DFT results

AgTe (Pnma) | vdW-DF2 (remark: it relaxed far from the starting structure) | volume 31.8 Å³/atom; vs experiment: volume = 25.74 Å³/atom (diffraction)
Pd-Sn compound PdSn2 (I4_1/acd) | revPBE+D3 | volume 21.2 Å³/atom; vs experiment: volume = 21.37 Å³/atom (diffraction)
Y-Ag compound YAg2 (I4/mmm) | DFT-LDA | volume 19.8 Å³/atom
spinel Ni3S4 | HSE06 hybrid DFT | volume 15.9 Å³/atom; vs experiment: volume = 16.05 Å³/atom (diffraction)
Zr-Ga compound Zr2Ga (I4/mcm) | PET-MAD (a learned potential that was trained on r²SCAN), at its own relaxed structure and not DFT's | volume 20.6 Å³/atom; vs experiment: volume = 20.39 Å³/atom (diffraction)
hcp Cd | r2SCAN meta-GGA | volume 22.0 Å³/atom; vs experiment: volume = 21.59 Å³/atom (diffraction)
Cr2O3 (R-3c) | r²SCAN+D4 | volume 9.5 Å³/atom; vs experiment: volume = 9.66 Å³/atom (diffraction)
BaAg2SnS4 (barium silver tin sulfide) (I222) | rVV10 | volume 25.8 Å³/atom; vs experiment: volume = 24.78 Å³/atom (diffraction)
BaHo2ZnO5 (barium holmium zinc oxide) (Pnma) | r2SCAN meta-GGA | volume 13.6 Å³/atom; vs experiment: volume = 13.87 Å³/atom (diffraction)
As1 Sb1 (R3m) | OFR2 | volume 25.3 Å³/atom; vs experiment: As1 Sb1 (R-3m): volume = 25.35 Å³/atom (diffraction)
galena (PbS) | B3LYP | volume 28.0 Å³/atom; vs experiment: volume = 25.98 Å³/atom (200 K, diffraction)
K2AgIn3Se6 (potassium silver indium selenide) (C2/c) | DFT (PBE) | volume 31.8 Å³/atom; vs experiment: volume = 29.69 Å³/atom (293 K, diffraction)